Simulation summary

PBEsol predicts that Fr$_{2}$SSe$_{2}$ in No. 36 has an elastic Debye temperature of 90.59 K.
PBEsol+DMFT predicts that CuRuZn$_{2}$ in No. 225 has a largest lasting moment of a d shell in the paramagnet of 0.079 μB, a largest instantaneous moment of a d shell of 1.309 μB and a mass enhancement of the quasiparticles of 1.151.
r²SCAN predicts that HfTi2 in P-62m (on the lattice of HfZr2) has a calculated band gap of 0.00 eV.
rVV10 gives C$_{2}$SbTeTi$_{4}$ in No. 187 a calculated band gap of 0.00 eV.
HSE06 predicts that CuIn3Sb2Te2 in P-4m2 has a volume of 32.9 Å³/atom.
r²SCAN predicts that scheelite-type O$_{4}$ScV in No. 88 (-1.5% isotropic strain within the (001) plane) has a volume of 10.3 Å³/atom. In experiments on unstrained O4ScV (I41/amd), the volume is 11.79 Å³/atom (296 K, diffraction).
BEEF-vdW predicts that In in No. 166 (remark: doubtful) has a mean Fermi velocity of 11.26 10⁵ m/s.
r²SCAN gives stannite Cu$_{2}$SiTe$_{4}$Zn in No. 121 (under 1.5 GPa pressure) a lowest optical phonon at the zone centre (negative if imaginary) of 55.07 cm⁻¹.
PET-MAD-S 1.6+D3(BJ) (machine-learned potential) gives CaSbS2Br in C2/m a formation energy of -1.46 eV/atom.
MACE-MPA-0 (machine-learned potential) predicts that Ta3Pd2Zn in P4mm has a formation energy of -0.25 eV/atom.
WC gives MoP$_{2}$ in No. 12 (under biaxial strain of +3% in the (001) plane, other dimensions fixed) a density of states within about 0.2 eV of the Fermi level of 0.299 states/eV per atom, an energy relative to the unstrained cell of 33.42 meV/atom and a mean in-plane stress, positive in tension of 11.15 GPa.
HSE06+D3(BJ) gives HgP$_{2}$ in No. 194 (under 2 GPa pressure) a lowest optical phonon at the zone centre (negative if imaginary) of 19.02 cm⁻¹.